Calculated properties

PBEsol predicts that the (010) surface of FeNiPd (space group Imm2, #44) (d_slab = 5.3 Å) has a WF of 4.63 eV.
PBE gives the (11-20) surface of C2NbTa (space group P-6m2, #187) (d_slab = 5.6 Å) a WF of 3.84 eV.
PBEsol predicts that a thin (001)-oriented layer of In (t ≈ 7 Å, outermost In atoms replaced with Ag) has a WF of 4.06 eV.
LDA gives the (311) surface of NiAs2 (space group Fm-3m) (8.8 Å film) a WF of 4.73 eV.
r2SCAN predicts that a thin (100)-oriented layer of CoCu4 (approximately 7 Å thick, {211} in cubic notation, with silver replacing the outermost copper) has a WF of 4.44 eV.
PBEsol predicts that the (11-20) surface of Al2Ni (space group P-3m1, #164) (d_slab = 7.0 Å) has a WF of 4.32 eV.
r2SCAN predicts that the (100) surface of Co2MoSi2Ti (space group Pmn21, #31) (d_slab = 5.4 Å) has a WF of 4.63 eV.
LDA gives the (110) surface of CrMnTe2 (space group P4/mmm, #123) (d_slab = 5.7 Å) a WF of 4.54 eV.
vdW-DF-cx predicts that the (001) surface of NaCl-type BiLu (d_slab = 18.4 Å) has a WF of 3.92 eV.
rev-vdW-DF2 gives a nanosheet of Pt3Se4Te2 (space group P3m1, #156) (2L) (remark: doubtful) a WF of 5.05 eV.
PBE gives a nanosheet of MoSe2 a WF of 4.98 eV.
r2SCAN gives the (110) surface of Ge2Si2TiV (space group F222, #22) (d_slab = 6.2 Å) a WF of 4.72 eV.
PBEsol predicts that the (100) surface of Zr5CN4 (space group C2/m) (4.7 Å film) has a WF of 3.95 eV.
PBE+D3(BJ) gives a sheet of HfTaPtSe6 (space group Cm) (2 layers) (remark: doubtful) a WF of 4.59 eV.
LDA predicts that a nanosheet of BrC2IY2 (space group Cm, #8) (2L) (remark: doubtful) has a WF of 4.83 eV.
PBE+D3(BJ) gives a sheet of Ni2STe (space group R3m) (1 layer) (remark: doubtful) a WF of 5.08 eV.
r2SCAN gives the (001) surface of Ta2TiC3 (space group Immm) (9.3 Å film) a WF of 4.05 eV.
r2SCAN predicts that the (100) surface of GaMnNi2 (space group I4/mmm, #139) (d_slab = 7.5 Å) has a WF of 4.45 eV.
LDA gives the (110) surface of MoNTi (space group I41md, #109) (d_slab = 4.4 Å) a WF of 3.95 eV.
WC predicts that the (110) surface of AgCuZn2 (space group P4/mmm, #123) (d_slab = 4.3 Å) has a WF of 4.41 eV.
PBEsol predicts that the (11-20) surface of MoP (space group P-6m2, #187) (d_slab = 9.6 Å) has a WF of 4.59 eV.
PBE predicts that the (11-20) surface of CoO2Pd delafossite (d_slab = 4.3 Å) has a WF of 4.75 eV. In experiments on CoO2Pd (R-3m), the work function is 7.8 eV (single crystal, (0001) face, scanning tunnelling microscopy).
PBE gives the (11-20) surface of Al2CoNi2Ti (space group P3m1, #156) (d_slab = 6.2 Å) a WF of 4.55 eV.
PBEsol gives the (001) surface of FePTa (space group Pnma, #62) (d_slab = 10.3 Å) (remark: doubtful) a WF of 4.24 eV.
rev-vdW-DF2 predicts that a thin (001)-oriented layer of TaW2 (approximately 14 Å thick, {110} in cubic notation, with niobium replacing the outermost tungsten) has a WF of 4.88 eV.
PBE predicts that the (110) surface of CN3Ti4 (space group P4/mmm, #123) (d_slab = 4.3 Å) has a WF of 2.87 eV.
revPBE predicts that the (11-20) surface of PW (space group P-6m2, #187) (d_slab = 6.4 Å) has a WF of 4.40 eV.
r2SCAN predicts that the (001) surface of Bi2Ca (space group Cmcm, #63) (d_slab = 11.3 Å) has a WF of 3.92 eV.
LDA gives Sc substituting for V in a sheet of VF4 (1 in 4) a WF of 7.88 eV.
LDA predicts that a nanosheet of S2Ta (space group R-3m, #166) (2L) has a WF of 5.35 eV. Experiment gives S2Ta (P63/mmc) a work function of 5.6 eV.
PBEsol gives the (11-20) surface of ClCr2N (space group P3m1, #156) (d_slab = 4.7 Å) (remark: doubtful) a WF of 4.46 eV.
PBE predicts that the (100) surface of rutile O2V (d_slab = 11.3 Å) has a WF of 5.63 eV. In experiments on O2V (P21/c), the work function is 4.81 eV.